When ZrCo2 [Fd-3m] is calculated with DFT-PBEsol, the cell volume per atom is 13.1 Å3/atom. Measurements on it find a volume of 13.89 Å³/atom (diffraction).
We ran DFT-r2SCAN on InO [I4/mmm, tetragonal] and found that its cell volume per atom is 18.2 Å3/atom.
When crednerite CuMnO2 is calculated with r2SCAN+U, the cell volume per atom is 11.6 Å3/atom. Experimentally, it has a volume of 11.38 Å³/atom (diffraction).
When 1T-NbTe2 [P-3m1] is calculated with rev-vdW-DF2, the cell volume per atom is 26.5 Å3/atom. Experiment gives NbTe2 (C2/m) a volume of 26.20 Å³/atom (diffraction).
We ran DFT-r2SCAN on Mg4Rh7Ge6 [Im-3m, cubic] and found that its cell volume per atom is 15.5 Å3/atom.
We ran r2SCAN+rVV10 on K4Sn3Se8 [Ccce, orthorhombic] and found that its cell volume per atom is 31.0 Å3/atom.
We ran r2SCAN+rVV10 on Ta4C3 [R3m, rhombohedral] and found that its cell volume per atom is 12.2 Å3/atom.
When Zn2Sn2AsP3 [C2] is calculated with DFT-HSE06, the cell volume per atom is 23.4 Å3/atom.
We ran B3LYP on Ba8Sr7Bi8PtIn8O48 [P1, triclinic] and found that its cell volume per atom is 15.2 Å3/atom.
When SiS [Cmcm, orthorhombic] is calculated with DFT-HSE06, the cell volume per atom is 25.5 Å3/atom.
When Hg3ZnTe4 [I-42m, tetragonal] is calculated with r2SCAN+rVV10, the cell volume per atom is 32.9 Å3/atom.
When In7VSe20 [P1, triclinic] is calculated with r2SCAN+rVV10, the cell volume per atom is 28.0 Å3/atom.
When Zn15Ge17O48 [R3, rhombohedral] (treated as non-magnetic) is calculated with r2SCANh, the cell volume per atom is 9.9 Å3/atom.
When CuCrO4 [Cmcm, orthorhombic] is calculated with r2SCAN+U+rVV10, the cell volume per atom is 11.5 Å3/atom.
When Ga2AlN3 [Cmc21] is calculated with DFT-r2SCAN, the cell volume per atom is 11.0 Å3/atom.
We ran DFT-HSE06 on Ca(SCN)2 [C2/c] and found that its cell volume per atom is 17.8 Å3/atom. In experiments on it, the volume is 17.37 Å³/atom (diffraction).
We ran DFT-HSE06 on ZnAlAsSe [I2_12_12_1, orthorhombic] and found that its cell volume per atom is 23.1 Å3/atom.
We ran DFT-r2SCAN on BiInO4 [Cmmm, orthorhombic] and found that its cell volume per atom is 13.4 Å3/atom.
When Ca3Te2Se [P-3m1, trigonal] is calculated with r2SCAN+rVV10, the cell volume per atom is 29.8 Å3/atom.
We ran DFT-r2SCAN on TiV2C3 [Immm, orthorhombic] and found that its cell volume per atom is 9.3 Å3/atom.
When LiAg17In9Al9O36 [P3m1, trigonal] is calculated with r2SCANh, the cell volume per atom is 12.7 Å3/atom.
We ran HSEsol on Mg15PbSn16As16P16 [C2] and found that its cell volume per atom is 25.9 Å3/atom.
When ZrPt5Si [P4/mmm, tetragonal] is calculated with DFT-r2SCAN, the cell volume per atom is 15.9 Å3/atom.
We ran DFT-r2SCAN on Ra4Sn4O11 [Amm2, orthorhombic] and found that its cell volume per atom is 16.0 Å3/atom.
We ran DFT-HSE06 on SbO(PO4) [C2/c, monoclinic] and found that its cell volume per atom is 12.5 Å3/atom. Experiment gives it a volume of 12.35 Å³/atom (diffraction).
We ran DFT-r2SCAN on Zr15RuO32 [P1] and found that its cell volume per atom is 11.2 Å3/atom.
We ran DFT-PBEsol on TaRh [P4/mmm, tetragonal] and found that its cell volume per atom is 15.4 Å3/atom.
We ran DFT-r2SCAN on LiSr2Ge3 [Fmmm] and found that its cell volume per atom is 25.0 Å3/atom.
We ran DFT-r2SCAN on Ca7Rh20B14 [Fmmm] and found that its cell volume per atom is 13.2 Å3/atom. As measured, Ca7Rh20B14 (Fmmm) has a volume of 13.16 Å³/atom (diffraction).
When SrGeSe2 [P2_1/c, monoclinic] is calculated with HSE06+D3, the cell volume per atom is 25.9 Å3/atom.
When TiVGaN [P6_3mc, hexagonal] is calculated with DFT-r2SCAN, the cell volume per atom is 12.3 Å3/atom.
We ran r2SCAN+rVV10 on Bi4Te5Se [C2/m] and found that its cell volume per atom is 35.1 Å3/atom.